DFT results

r2SCAN gives a (110) slab of CdAg<sub>2</sub>GeSe<sub>4</sub> in I-4 (remark: perhaps lowered by a distortion) a surface energy σ of 0.40 J/m². r2SCAN+rVV10 predicts that a (100) slab of SnHgLi<sub>2</sub>Se<sub>4</sub> in Pc has a surface energy σ of 0.44 J/m². r2SCAN predicts that the (110) surface of La11Ga20SbO48 in F222 has a surface energy σ of 1.73 J/m². HSE06 predicts that ThNa<sub>2</sub>Cl<sub>6</sub> in P4<sub>2</sub>/mnm has a heat of formation of -2.19 eV/atom. r2SCAN+rVV10 gives Y<sub>6</sub>CN<sub>2</sub> in C2/m a maximum atomic magnetic moment μ<sub>max</sub> of 0.13 Bohr magnetons, a μ_0M_s of 0.00 T and a modulus of the electron spin polarization P(E<sub>F</sub>) of 0.00 %. r2SCAN predicts that a (102) slab of Ta<sub>4</sub>GeB in P4/nbm has a surface energy σ of 2.75 J/m². r2SCAN predicts that Ba5YO6 in C2/m has a mass density of 6.16 g/cm³, an energy relative to competing phases of 33 meV/atom, an atomisation energy per atom of 5.47 eV/atom and a density of states at the Fermi level of 0.16 per eV per atom. r2SCAN gives the (120) surface of Y2Cu3Ga5 in Ibam a WF of 4.02 eV. r2SCAN predicts that the (110) surface of LiTa3O8 in C2/c has an IP of 8.95 eV. r2SCAN+rVV10 predicts that MnCsAs in P4/nmm has a total magnetic moment per atom of 0.00 μB per atom. r2SCAN predicts that Ag<sub>2</sub>Pt<sub>3</sub>Sr in P6/mmm has an atomic volume of 19.5 Å³/atom. r2SCAN predicts that As<sub>2</sub>TeSe<sub>2</sub> in C2/m has a total magnetic moment per atom of 0.00 μB per atom. r2SCAN+rVV10 gives GaMg<sub>2</sub>AgS<sub>4</sub> in Pmn2<sub>1</sub> a heat of formation of -1.13 eV/atom. r2SCAN gives Ir<sub>2</sub>W in Cmcm a calculated E<sub>g</sub> of 0.00 eV. r2SCAN+rVV10 gives Pd<sub>2</sub>NbTe<sub>3</sub> in P2<sub>1</sub>/m a calculated E<sub>g</sub> of 0.00 eV. r2SCAN gives Sn<sub>8</sub>Al<sub>15</sub>MnO<sub>32</sub> in P1 (remark: the magnetic order is undecided) a maximum atomic magnetic moment μ<sub>max</sub> of 3.02 Bohr magnetons, a μ_0M_s of 0.06 T and an energy of the lowest non-ferromagnetic order relative to the ferromagnetic state of 0.0 meV per magnetic atom. r2SCAN gives a (101) slab of CuZr<sub>2</sub>Si<sub>2</sub> in C2/m a WF of 3.95 eV. r2SCAN+rVV10 predicts that Mg<sub>2</sub>PN<sub>3</sub> in Cmc2<sub>1</sub> has an atomic volume of 10.7 Å³/atom. Experiment gives Mg2PN3 (Cmc21) a volume of 10.87 Å³/atom (diffraction). r2SCAN gives Hf3Zr3N in Fd-3m an elongation of the Wulff shape of 1, a flatness of the minimum-surface-energy crystal shape of 1, a percentage of total facet area from the dominant form in the equilibrium morphology of 40 %, a weighted surface energy of the Wulff shape of 1.282 J/m², a formation energy at a particle size of 5 nm of -0.112 eV/atom and a sphericity of the Wulff shape of 0.96. r2SCAN predicts that a (101) slab of SnAlCuSe<sub>4</sub> in I-4 (remark: may be polar) has a surface energy σ of 0.52 J/m². r2SCAN+rVV10 predicts that VPb<sub>31</sub>Se<sub>32</sub> in I4/mmm (remark: the magnetic order is undecided) has a maximum atomic magnetic moment μ<sub>max</sub> of 2.63 Bohr magnetons, a μ_0M_s of 0.02 T and an energy of the lowest non-ferromagnetic order relative to the ferromagnetic state of 0.0 meV per magnetic atom. r2SCAN+rVV10 gives AlIn<sub>7</sub>As<sub>8</sub> in F-43m a total magnetic moment per atom of 0.00 μB per atom. r2SCAN gives CrCd<sub>7</sub>Ag<sub>16</sub>Si<sub>8</sub>O<sub>32</sub> in C2 a bulk modulus of 82 GPa. r2SCAN+U gives VNiO<sub>4</sub> in C2/m (remark: the magnetic order is undecided) a maximum atomic magnetic moment μ<sub>max</sub> of 1.06 Bohr magnetons, a μ_0M_s of 0.17 T, a modulus of the electron spin polarization P(E<sub>F</sub>) of 100 % and an energy of the lowest non-ferromagnetic order relative to the ferromagnetic state of 2 meV per magnetic atom.